Computed values

Within r²SCAN, HgZn4S5 (I-4) (+1.6% biaxial strain in the (001) plane) is found to have a V/N of 20.9 Å^3/atom. LuTaO4 (C2/m) was studied in GGA-PBEsol, where its V/N equals 14.6 Å^3/atom. Experiment gives LuTaO4 (P2/c) a volume of 11.92 Å³/atom (diffraction). ordered Sc0.4Ga0.6N (#44) was studied in r²SCAN+SOC, where its V/N equals 12.5 Å^3/atom. Within SOGGA11, K2RhO2F (P-3m1) is found to have a V/N of 15.6 Å^3/atom. Pb6HgSe3Te4 (#160) was studied in HISS, where its V/N equals 41.2 Å^3/atom. Within rVV10, Mg2Al2S2Se3 (P-3m1) (-3% uniaxial strain along [1-100]) is found to have a V/N of 22.3 Å^3/atom. Within PET-MAD-S 1.6 (machine-learned potential), Cd2ZnSeTeS (#9) is found to have a V/N of 27.3 Å^3/atom. C2HgN2 (I-42d) was studied in rVV10, where its V/N equals 21.5 Å^3/atom. In the lab, it shows a volume of 20.64 Å³/atom (diffraction). KLi2F3 (Immm) was studied in DFT-LDA, where its V/N equals 10.8 Å^3/atom. ordered AlAs0.8Sb0.2 (#119) (-0.5% uniaxial strain along [001]) was studied in PET-OMat-S+D3(BJ) (machine-learned potential), where its V/N equals 23.9 Å^3/atom. Sn2Ge2SSe3 (Pm) was studied in r²SCAN+rVV10, where its V/N equals 24.8 Å^3/atom. V3ZnCu (#107) was studied in GGA-PBEsol, where its V/N equals 12.8 Å^3/atom.